DFT results

Calculations on θ-copper dialuminide with r2SCANh yield an elastic stiffness constant C$_{33}$ of 221 GPa, an elastic stiffness constant C$_{44}$ of 15.7 GPa and an elastic stiffness constant C$_{66}$ of 56.6 GPa.
Calculations on elpasolite caesium silver bismuth chloride with vdW-DF-cx yield an elastic stiffness constant C$_{33}$ of 48.7 GPa, an elastic stiffness constant C$_{44}$ of 8.6 GPa and an elastic stiffness constant C$_{66}$ of 8.6 GPa. Experimentally, it has a C44 of 8.55 GPa (single crystal, 293 K, Brillouin light scattering).
With BEEF-vdW, we obtain for clinopyroxene LiCrGe$_{2}$O$_{6}$ (P2$_{1}$/c) an elastic stiffness constant C$_{33}$ of 146 GPa, an elastic stiffness constant C$_{44}$ of 55.6 GPa and an elastic stiffness constant C$_{66}$ of 63.9 GPa.
Calculations on scheelite-type LuLF with HSE06 yield an elastic stiffness constant C$_{33}$ of 172 GPa, an elastic stiffness constant C$_{44}$ of 42.2 GPa and an elastic stiffness constant C$_{66}$ of 26.0 GPa.
With PBE+D3, we obtain for BaMgF$_{4}$ (barium magnesium tetrafluoride) (Cmc2$_{1}$) an elastic stiffness constant C$_{33}$ of 94.4 GPa, an elastic stiffness constant C$_{44}$ of 20.5 GPa and an elastic stiffness constant C$_{66}$ of 29.9 GPa.